Calculated properties

Compound, Symmetry, Case, Theory, Remark, Result, measured
In2GaAlO6, "P-6m2, No. 187", under 8 GPa pressure, DFT-r2SCAN, -, hole effective mass m_h* harmonically averaged over directions 1.911 m0, -
WMoSe4, "P-6m2, No. 187", (0001)-plane biaxial strain: -1%, DFT (LDA), -, hole effective mass m_h* harmonically averaged over directions 0.922 m0, -
LaLuSc2O6, P-3m1, -, LAK, -, hole effective mass m_h* harmonically averaged over directions 2.053 m0, -
α-LiAlO2, R-3m, "+1.5% biaxial strain in the (0001) plane, other dimensions held", PBEsol+D3(BJ), -, hole effective mass m_h* harmonically averaged over directions 1.720 m0; energy difference ΔE with respect to the unstrained lattice 5.366 meV per atom; half-trace of the in-plane stress tensor (compression negative) 7.317 GPa, -
HfTi2SiO8, "Pm, No. 6", +1.5% axial strain in the [010] direction, DFT (LDA), doubtful: the differences between the cells may be largely numerical noise or rounding, hole effective mass m_h* harmonically averaged over directions 1.704 m0, -
tetragonal BiOBr, P4/nmm, -, DFT (LDA), -, hole effective mass m_h* harmonically averaged over directions 0.884 m0, -
titanium dioxide-II, "Pbcn, No. 60", "-3% [010] uniaxial strain, lateral dimensions fixed", GFN1-xTB (tight binding), -, hole effective mass m_h* harmonically averaged over directions 0.980 m0; energy difference ΔE with respect to the unstrained lattice 6.370 meV per atom; tension-positive uniaxial stress -7.648 GPa, "unstrained TiO2 (anatase, I41/amd): hole mass 0.8 m_e"
LaBrCl2, "Pm, No. 6", -, DFT-PBEsol, doubtful, hole effective mass m_h* harmonically averaged over directions 1.070 m0, -
Cu2InScO4, "P-31m, No. 162", "+3% [0001] uniaxial strain, lateral dimensions fixed", DFT-PBE, -, hole effective mass m_h* harmonically averaged over directions 2.900 m0; energy difference ΔE with respect to the unstrained lattice 11.39 meV per atom; tension-positive uniaxial stress 9.011 GPa, -
copper(I) oxide (Cu2O), "Pn-3m, No. 224", -, DFT (LDA), -, hole effective mass m_h* harmonically averaged over directions 0.307 m0, hole mass 0.58 m_e (cuprite)
AlGa3O6, "R3, No. 146", -, DFT-PBE, -, hole effective mass m_h* harmonically averaged over directions 1.531 m0, -
Cd2ZrTiO4S2, "I4mm, No. 107", -, DFT-r2SCAN, -, hole effective mass m_h* harmonically averaged over directions 1.043 m0, -